Ag2BeSiS4 in I-4, interstitial Na by the study of a defect (r2SCAN, against HSE06's band edges) -> ΔE_f of the defect at midgap under optimal growth conditions for its formation 2.32 eV, interstitial E_f at E_F = E_g/2 (elemental chemical potential) 0.11 eV
PrCuAs2 in P4/nmm, (102) surface plane by RPBE (remark: on (102), nearest to As and Pr) -> RPBE activation energy for H2 dissociation from the gas phase 0.72 eV, transition-state energy E_TS for dissociative adsorption of H2 with the RPBE functional 0.72 eV, dissociative chemisorption energy of H2 with fragments on neighbouring sites at the RPBE level 0.18 eV
AgSnSe2 in R-3m by RPBE (remark: on (10−14)) -> electrochemical double layer capacitance per unit area at the RPBE level 13.0 μF/cm², potential of zero charge (RPBE) -0.22 V
SnSe2 in I4/mcm, (301) surface by r2SCAN+rVV10 -> E_vac − E_F 5.03 eV; vs measured: SnSe2 (1T (CdI2-type), P-3m1): work function 5.35 eV (film, (001) face, UPS)
Cu2In2TeS3 in C2 by the study of doping limits (r2SCAN+rVV10, against HSE06's band edges) -> n-type doping limit below the conduction band minimum -0.09 eV, lowest Fermi level attainable by p-type doping, referenced to the VBM -0.15 eV
YZrCo6 in R3m by DFT (r2SCAN) -> mass per unit volume 7.94 g/cm³, energy relative to competing phases 84 meV/atom, E_coh 4.86 eV per atom, DOS at the Fermi level 1.15 per eV per atom
Ti7Sn4 in Pm by DFT (r2SCAN) -> magnetic moment 0.24 μ_B/atom
Cr7IrN16 in Amm2 by DFT (r2SCAN) -> volume per atom 8.4 Å³/atom